Pt-Au compound PtAu3 (space group P4/mmm)
functional: PBEsol
mean atomic volume: 16.5 A^3/atom

TaAs (tantalum arsenide) (space group I41md), under uniaxial strain of +1% in the [001] direction
functional: r2SCAN
mean atomic volume: 17.4 A^3/atom

HfWTi2Si4 (hafnium tungsten titanium silicide) (space group Pm)
functional: r2SCAN
mean atomic volume: 15.0 A^3/atom

Rh-Sn compound RhSn2 (space group Fm-3m), +1% isotropic strain within the (001) plane
functional: r2SCAN
mean atomic volume: 21.5 A^3/atom
expt.: unstrained RhSn2 (I4/mcm): volume 19.37 Å³/atom (diffraction)